crystal  theory  volume [Å³ per atom]  lab value
AlB2-type TiB2  DFT-PBEsol  8.4  volume = 8.59 Å³/atom (diffraction)